r²SCAN gives IrNa₃O₄ in No. 65 an average volume per atom of 11.6 Å³ per atom.
r²SCAN gives Zr2TaGa2 in P4/mbm an average volume per atom of 18.7 Å³ per atom.
r²SCAN+rVV10 gives Ac2BiI2 in R-3m an average volume per atom of 43.5 Å³ per atom.
r²SCAN+U gives NiLuCsO₃ in No. 63 an average volume per atom of 17.5 Å³ per atom.
r²SCAN predicts that Rb₂IClF₆ in No. 1 has an average volume per atom of 20.7 Å³ per atom.
r²SCAN gives Fe₄WSc in No. 216 an average volume per atom of 13.5 Å³ per atom.
r²SCAN predicts that Ru₂SmSi₂ in No. 139 has an average volume per atom of 16.9 Å³ per atom.
r²SCAN gives InCuPtPd in No. 216 an average volume per atom of 15.4 Å³ per atom.
r²SCAN+U+rVV10 gives NH4CrF4 in P42/mbc an average volume per atom of 8.6 Å³ per atom.
r²SCAN predicts that CuZn2IrO6 in P21/c has an average volume per atom of 10.5 Å³ per atom.
r²SCAN gives RuFe₄Ta in No. 216 an average volume per atom of 13.1 Å³ per atom.
r²SCAN predicts that MgCa₂Sr in No. 123 has an average volume per atom of 40.5 Å³ per atom.
r²SCAN gives TaPt3 in P63/mmc an average volume per atom of 15.6 Å³ per atom. Experiment gives TaPt3 (Pmmn) a volume of 15.39 Å³/atom (diffraction).
r²SCAN gives ordered Ba₀.₀₆₂₅Sr₀.₈₇₅Ca₀.₀₆₂₅ in No. 123 an average volume per atom of 55.5 Å³ per atom.
r²SCAN predicts that RuCr₈ in No. 139 has an average volume per atom of 13.0 Å³ per atom.
r²SCAN predicts that Na2Th(PO4)2 in C2/c has an average volume per atom of 12.5 Å³ per atom. As measured, it has a volume of 12.34 Å³/atom (diffraction).
r²SCAN+rVV10 gives RbH₂TeCl₈ in No. 2 an average volume per atom of 27.2 Å³ per atom.
r²SCAN gives ordered In₀.₇₅Ga₀.₂₅ in No. 44 an average volume per atom of 24.6 Å³ per atom.
r²SCAN predicts that TiRhPt in P63/mmc has an average volume per atom of 14.7 Å³ per atom.
r²SCAN+U gives Sn₅Cr₃Li₄O₁₆ in No. 8 an average volume per atom of 11.2 Å³ per atom.
r²SCAN+rVV10 predicts that VNp₃Rb₃S₈ in No. 166 has an average volume per atom of 28.1 Å³ per atom.
r²SCAN gives MnSbS₂Cl in No. 12 an average volume per atom of 22.6 Å³ per atom.
r²SCAN predicts that YLaCa₂ in No. 99 has an average volume per atom of 39.4 Å³ per atom.
r²SCAN predicts that AlCa₂Ge in No. 38 has an average volume per atom of 26.3 Å³ per atom.